First-principles data

Compound & Symmetry & Case & measured & Theory & Calculated band-gap energy [eV] \\
\hline
Nb2TaMo & C2/m & - & - & HSE06 & 0.0 \\
KAlSi & P63/mmc & - & - & HSE06 & 0.9 \\
Cs2Na3LiF6 & C2 & - & - & HSE06 & 8.1 \\
tetragonal silver gallium sulfide & - & - & band gap 2.7 eV & r2SCAN+rVV10 & 1.5 \\
foordite (tin niobate) & - & - & optical gap 2.33 eV (roughly, with about 2.45 eV in most powders from a flux, at an unstated temperature, by diffuse reflectance) & HSE06 & 2.5 \\
Ba4SSe3 & Cmmm & +2.4% biaxial strain in the (100) plane, other dimensions held & - & PBEsol & 1.9 \\
selenium trioxide & R$\bar{3}$c & - & - & HSEsol & 2.2 \\
Cu$_{2}$Ga$_{2}$Se$_{3}$S & C2 & - & CuGaS0.5Se1.5 (alloy, I-42d): optical gap 1.67 eV (absorption) & r2SCAN+D3(BJ)-ATM & 0.8 \\